Simulation summary

Within DFT-HSE06, YPdZnGe2 (I-4m2) is found to have a density of states N(E) averaged over approximately EF ± 0.2 eV of 0.168 states/eV per atom.

ZrS (P4/nmm, no. 129) was studied in GFN1-xTB (tight binding), where its mean atomic volume equals 20.1 Å^3/atom. In experiments on it, the volume is 19.88 Å³/atom (diffraction).

CaCuIn₂ (Cmcm, no. 63) (pressure: 2 GPa) was studied in HISS, where its calculated energy gap equals 0.00 eV.

Within DFT-HSE06, TaNbPt₃ (Cmcm, no. 63) (remark: without LO-TO splitting) is found to have an ω_max(Γ) of 241 cm⁻¹.

Cd₂MgSe₃ (Imm2, no. 44) was studied in PET-OMat-S (machine-learned potential), where its mean atomic volume equals 28.9 Å^3/atom.

Within DFT-PBEsol, NaBiTi₂O₆ (P4mm, no. 99) is found to have a formation energy per atom of -2.49 eV per atom.

Al₃PAs₂ (I-4m2, no. 119) (+1.6% biaxial strain in (110), no Poisson relaxation) was studied in DFT-PBEsol (remark: without LO-TO splitting), where its ω_max(Γ) equals 410 cm⁻¹.

Within DFT-r2SCAN, SrIr₃Ga₂ (P6/mmm, no. 191) is found to have a bulk modulus K of 165 GPa.

RhSc₂AlS₆ (R-3, no. 148) was studied in DFT-r2SCAN (remark: doubtful), where its static dielectric constant κ equals 19.5.

Within PET-MAD-S 1.6 (machine-learned potential), GaAl₂P₂As (I-4m2, no. 119) (+3% axial strain in the [110] direction) is found to have a mean atomic volume of 21.4 Å^3/atom.

Within DFT-HSE06, Mg₂MoO₅ (Cmcm, no. 63) is found to have a mean atomic volume of 11.8 Å^3/atom.

TiMo₂S₄Se₂ (P-3m1, no. 164) was studied in r2SCAN+rVV10, where its elastic constant C33 equals 42.95 GPa, its elastic constant C44 equals 15.58 GPa and its isotropic Poisson ratio (VRH) equals 0.209.

ScZrCu2Ga2 (P-6m2) was studied in DFT-PBEsol, where its bulk resistivity at room temperature equals 71.5 μΩ cm.

V₃Mo₃Al₂C₄ (P-3m1, no. 164) was studied in DFT-PBEsol, where its elastic constant C33 equals 371.2 GPa, its elastic constant C44 equals 148.6 GPa, its isotropic Poisson ratio (VRH) equals 0.243, its aggregate compressional wave velocity VP equals 7.785 km/s, its polycrystalline transverse sound velocity equals 4.538 km/s and its Debye temperature from elastic constants equals 664.1 K.

Ga₃AlAs₂Sb₂ (P3m1, no. 156) was studied in DFT (LDA), where its Hill shear modulus equals 36.14 GPa, its Young's modulus (Voigt–Reuss–Hill average) equals 91.09 GPa, its elastic constant C11 equals 115.6 GPa, its elastic constant C12 equals 44.04 GPa, its elastic constant C13 equals 28.35 GPa and its elastic constant C33 equals 137.1 GPa.

Within DFT-HSE06, Li3AgSn2O6 (P21) is found to have a calculated lowest direct band-gap energy E_dir of 1.925 eV.